the study of a defect (r²SCAN, against HSE06's band edges, with one trapped carrier's self-interaction removed) predicts that the point defect Li_Be in tetragonal CuBe2GaS4 in I-42m, tetragonal has a defect formation energy (DFE) with E_F at the center of the band gap, under defect-favoring growth conditions of -0.41 eV.
r²SCAN+rVV10 predicts that orthorhombic Ba2HfO4 in Pbam, orthorhombic (face: (0 1 0)) has a relative area of the {010} form in the equilibrium morphology of 4 %.
r²SCAN+DMFT at 600 K gives Ti2NbO6 in P-31m (double counting: following, kelvin: 600) a proportion of states on the magnetic ions at the poorer edge of the DMFT band gap, defined as 0 if the gap is absent or set by a broad band of 0.00 %.
DFT-r2SCAN gives tetragonal Sc2PdAl8 in P4/mmm, tetragonal a weighted surface energy γ̄ (Wulff shape) of 1.38 J/m^2, an equilibrium crystal shape (ECS) flatness of 1.03, an elongation of the crystal's equilibrium form of 1, an equilibrium crystal shape (ECS) sphericity Ψ of 0.94 and a formation energy of a 5 nm nanoparticle of -0.338 eV/atom.
DFT-HSE06 gives orthorhombic Ca2Al2O5 in Ima2, orthorhombic a theoretical band gap of 5.31 eV.
DFT-r2SCAN predicts that GdAl3 in P63/mmc has a crystallographic density D_x of 4.97 g/cc, an energy above the convex hull of competing phases of -22 meV atom⁻¹, an atomization energy per atom of 4.15 eV/atom and a total density of states (TDOS) at E_F of 0.31 per eV per atom. Experiment gives it a density of 4.979 g/cm³ (X-ray density).
GW (G0W0 from r²SCAN) gives cubic Ca3SnSe4 in Pm-3m, cubic (start: r²SCAN) a theoretical band gap of 0.46 eV.
DFT-r2SCAN gives rhombohedral Ti3Al2 in R-3m, rhombohedral a modulus of rigidity (G) of 61 GPa and a tensile modulus of 155 GPa.
HSE06+D3 predicts that trigonal ZrSe2 in P-3m1, trigonal has a theoretical band gap of 0.54 eV. As measured, ZrSe2 (P-3m1) has a band gap of 1.12 eV (single crystal, optical absorption).
DFT-r2SCAN predicts that trigonal NbMo2O8 in P-3m1, trigonal has an elongation of the crystal's equilibrium form of 1, an equilibrium crystal shape (ECS) flatness of 2.68, a surface area fraction of the dominant form on the equilibrium crystal shape of 60 %, a weighted surface energy γ̄ (Wulff shape) of 0.28 J/m^2, a formation energy of a 5 nm nanoparticle of -2.239 eV/atom and an equilibrium crystal shape (ECS) sphericity Ψ of 0.74.
DFT-r2SCAN predicts that tetragonal CrIrO4 in I4_1md, tetragonal has a crystallographic density D_x of 8.41 g/cc, an energy above the convex hull of competing phases of 5 meV atom⁻¹, an atomization energy per atom of 5.24 eV/atom and a total density of states (TDOS) at E_F of 0.32 per eV per atom.
HSE06+D3 gives cubic (NH4)8Zr(TeBr6)3Br6 in Pm-3m, cubic a net magnetization of 0.00 Bohr magnetons per atom.
DFT-r2SCAN gives the (130) surface of tetragonal ordered Mg0.8Zn0.2S in I-4, tetragonal a specific surface energy of 0.77 J/m^2.
DFT-r2SCAN predicts that trigonal BaCu2S2 in P-3m1, trigonal has a theoretical minimum direct band gap of 1.23 eV. Experimentally, BaCu2S2 (α, Pnma) has a band gap of 2.3 eV.
DFT-r2SCAN predicts that rhombohedral Ho3ScO6 in R-3, rhombohedral (remark: 4f moments left out) has a net magnetization of 0.00 Bohr magnetons per atom.
DFT-r2SCAN predicts that the (001) surface of BaHoAgTe3 in Cmcm has a specific surface energy of 0.44 J/m^2.